First-principles data

compound  symmetry  case  theory  remark  result  observed
PtGe2  Fm-3m  -  optB88-vdW  -  E$_{f}$ -0.23 eV atom⁻¹  -
Cu$_{2}$S$_{4}$Tl$_{2}$Zr  C2/m  (0 1 0) surface plane, slab thickness = 5.6 Å  r2SCAN+SOC  doubtful: it includes the strain energy of another functional's geometry  surface energy σ 0.47 J/m²  -
Zr4CuC2N  R-3m  neutral C-on-N antisite, 32-atom cell  PBEsol  -  electronic DOS in a window of about ±0.4 eV centered on the Fermi energy 0.459 states/eV per atom  -
AgPt$_{8}$  P-31m  (0001) surface plane, slab thickness = 6.8 Å  r2SCAN  -  electronic DOS in a window of about ±0.2 eV centered on the Fermi energy 2.042 states/eV per atom  -
GaRhV$_{2}$  I4/mmm  Zn$_{\mathrm{Ga}}$, 1 out of 8  HSE06  -  ΔE$_{sub}$ 0.95 eV  -
Cd3ZnSTe3  R3m  -  MACE-MPA-0 (machine-learned potential)  -  elastic constant C$_{44}$ 12.52 GPa; Poisson's ratio (Voigt–Reuss–Hill average) 0.334; longitudinal sound speed in the polycrystalline material 3.362 km s⁻¹; aggregate shear-wave velocity V$_{S}$ 1.677 km s⁻¹; Debye temperature Θ$_{D}$ from the average sound velocity 175.9 K  -
CGe$_{5}$Si$_{6}$  P31m  -  HSEsol  -  theoretical energy gap 0.66 eV  -
LiO$_{3}$Sb  R-3c  (11-20) surface plane, slab thickness = 10.4 Å  revTPSS  -  IP 7.43 eV  -
Ga$_{2}$La$_{5}$  Ibam  (0 1 0) surface plane, slab thickness = 15.0 Å  HSE12s  -  electronic DOS in a window of about ±0.2 eV centered on the Fermi energy 1.060 states/eV per atom  -
Al$_{2}$As$_{5}$B$_{2}$Ga  R3m  Pb$_{\mathrm{Ga}}$, 1 out of 4  HSE06  -  theoretical largest spacing between adjacent energy levels near the Fermi level 0.457 eV; theoretical occupied-unoccupied gap 0.000 eV  -
AgPbAsS3  P21/c  (001) surface, 3.6 Å film  r2SCAN  -  electron affinity 3.54 eV  -
Br$_{2}$Cl$_{4}$K$_{2}$S  I4/m  (1 0 1) surface plane, slab thickness = 11.3 Å  r2SCAN  -  surface energy σ 0.09 J/m²  -
LuO$_{4}$W  P2/c  (0 1 0) surface plane, slab thickness = 5.5 Å  r2SCAN  -  average nearest-neighbor distance 1.907 angstrom; geometric slab thickness excluding atomic radii 4.496 angstrom; minimum interatomic distance 1.823 angstrom  -
AlCuTe$_{2}$  Pm  nanosheet, thickness of 2 layers  HSE06+D3  doubtful  cleavage energy 0.24 J/m²  -
CoO$_{8}$Re$_{2}$  P-3m1  -  rev-vdW-DF2  -  volume 15.5 Å^3/atom  -
ordered In$_{0.5}$Ga$_{0.5}$N  Cc  -  DD-r2SCANH  -  theoretical largest spacing between adjacent energy levels near the Fermi level 1.936 eV; theoretical occupied-unoccupied gap 1.936 eV  In0.5Ga0.5N (alloy, wurtzite, P63mc): band gap 1.75 eV (film, 295 K, optical absorption)